DFT results

crystal & space group & case & theory & remark & highest phonon wavenumber at q = 0 (without LO–TO splitting) [cm⁻¹] & measured \\
\hline
Ge$_{3}$C & Cm, #8 & - & GFN1-xTB (tight binding) & without LO-TO splitting & 851 & - \\
BaTiO3 & Amm2 & +3% biaxial strain in the (001) plane & DFT-PBEsol & without LO-TO splitting & 497 & unstrained BaTiO3 (Amm2): highest zone-centre phonon 532 cm⁻¹ (Raman scattering) \\
SrTiRu$_{6}$Si$_{4}$ & P6/mmm, #191 & - & SevenNet-0 (machine-learned potential) & without LO-TO splitting & 487 & - \\
ordered CaZr$_{0.5}$Ti$_{0.5}$O$_{3}$ & I4/m, #87 & - & WC & without LO-TO splitting & 825 & - \\
LuInSi$_{2}$O$_{7}$ & C2, #5 & - & DFT-PBEsol & without LO-TO splitting & 1084 & - \\
wurtzite copper(I) iodide & P6$_{3}$mc, #186 & - & DFT-PBE & without LO-TO splitting & 148 & CuI (F-43m): highest zone-centre phonon 133 cm⁻¹ (single crystal, 80 K, Raman) \\
ordered PbZr$_{0.5}$Ti$_{0.5}$O$_{3}$ & P4mm, #99 & +2.4% (001) biaxial strain, out-of-plane dimension fixed & PET-OMat-S (machine-learned potential) & without LO-TO splitting & 803 & - \\
Ca$_{2}$LaSiP & P4mm, #99 & - & SevenNet-0 (machine-learned potential) & without LO-TO splitting & 300 & - \\
PtSiCSn & R3m, #160 & at 16 GPa & optB88-vdW & without LO-TO splitting & 834 & - \\
In$_{2}$AlAs$_{3}$ & I-4m2, #119 & - & DFT-PBE & without LO-TO splitting & 333 & - \\
1T-platinum diselenide & - & - & DFT (LDA) & without LO-TO splitting & 220 & - \\
PbTiO2S & P4/mmm & - & DFT-PBEsol & without LO-TO splitting & 387 & - \\